DFT results

## Ba-Pt-Ga compound BaPt2Ga2, thin (100)-oriented layer, about 9 Å thick, with In for the outermost Ga
DFT-HSE06 results
D(E) averaged from about 0.2 eV below to about 0.2 eV above E_F: 0.407 states/eV per atom

## La-Rh-Ga compound LaRhGa, thin (10-10)-oriented layer, about 12 Å thick (on the ordered crystal's own axes)
rev-vdW-DF2 results
vacuum work function: 2.9 eV

## ordered In0.8Al0.2P0.4Sb0.6 (#5)
DFT-r2SCAN results
mean atomic volume: 30 Å³/atom

## HfTi2GeO8 (010) (#71), 9.7 Å film
BEEF-vdW results
ionization potential: 7.6 eV

## manganese rhodium selenide (Mn2RhSe4) (#1)
DFT-r2SCAN results
lattice constant a: 3.703 angstrom
lattice parameter b: 6.423 angstrom
c lattice constant: 6.965 angstrom

## Pt-Ni-Cu compound PtNi2Cu3 (#187), (11-20) surface, 6.4 Å film
DFT-r2SCAN results
specific surface energy: 1.9 J/m²

## vanadium selenide (VSe2) (#187), two-dimensional crystal, 3 layers
rVV10 results
vacuum work function: 5.5 eV
lab value: VSe2 (P-3m1): work function = 5 eV (film, 1 layer, 300 K, synchrotron photoemission)

## Ta-Cu-Al compound TaCu2Al (#123), neutral point defect Al_Cu, 32-atom cell, from the pure elements
PET-OMat-S (machine-learned potential) results
formation energy: 0.2 eV

## ordered Hf0.5Ti0.5Te2 (#74), point defect Sc_Hf, 1 in 4
PET-OMat-S (machine-learned potential) results
substitutional energy: -0.7 eV

## Co-Pt-Zn compound Co4Pt5Zn (#123)
r2SCAN+rVV10 results
D(E) averaged from about 0.2 eV below to about 0.2 eV above E_F: 0.659 states/eV per atom
degree of spin polarisation around E_F: -57.85 %
maximum local spin moment: 2.199 μ_B

## Ta3W3Mo (R3m), (11-20) surface, 4.5 Å film
DFT-HSE06 results
computed bandgap: 0.0 eV

## Ta4Ru (I4/m), (110) surface, 15.3 Å film
r2SCAN+D3(BJ)-ATM results
specific surface energy: 3.6 J/m²

## strontium silver germanide (Sr2AgGe2) (#12), neutral point defect V_Ag, 30-atom cell
DFT-r2SCAN results
D(E) averaged from about 0.4 eV below to about 0.4 eV above E_F: 0.423 states/eV per atom

## Mg3Ta6O11 (P-3m1), Se substituting for O (next to 4 Ta), 1 in 22
DFT-HSE06 results
remark: doubtful: it includes the strain energy of another functional's geometry
substitutional energy: 6.5 eV

## ordered Mg0.5Zn0.5Al2O4 (#38)
DFT-PBEsol results
formation energy from the elements: -2.8 eV per atom

## Ti-W-Cu compound TiWCu (#129)
r2SCAN+D3(BJ) results
D(E) averaged from about 0.4 eV below to about 0.4 eV above E_F: 0.507 states/eV per atom

## Ti-Pd compound TiPd4 (#87), (110) surface, 8.7 Å film
DFT-PBEsol results
specific surface energy: 2.0 J/m²

## thallium lithium manganese hydride (Tl2LiMnH6) (#164)
rSCAN results
maximum local spin moment: 2.059 μ_B

## sodium lithium telluride (NaLiTe) (#62), (010) surface, 6.8 Å film
DFT-PBEsol results
computed bandgap: 2.0 eV

## potassium cadmium tin phosphide (K2Cd3SnP4) (#1), neutral point defect Cu_i, 30-atom cell, from the pure elements
OFR2 results
remark: doubtful: it includes the strain energy of another functional's geometry
formation energy: 0.9 eV

## Pd-Al-Bi compound Pd9Al2Bi (#123), point defect Cd_Bi, 1 in 4
DFT-PBEsol results
D(E) averaged from about 0.4 eV below to about 0.4 eV above E_F: 0.615 states/eV per atom

## Pt3Se4Te2 (#146), point defect Br_Te (site 2 of 2), 1 in 8
r2SCAN+D3(BJ) results
lattice constant a: 6.638 angstrom
c lattice constant: 15.66 angstrom
average bond length at the dopant site (3 nearest neighbors): 2.646 angstrom
change in average atomic volume: 0.381 %

## Ca4BiTe2I (#139)
r2SCAN+rVV10 results
mean atomic volume: 33 Å³/atom

## rubidium lithium chromium iodide (Rb2LiCrI6) (#164)
DFT-PBEsol results
formation energy from the elements: -1.2 eV per atom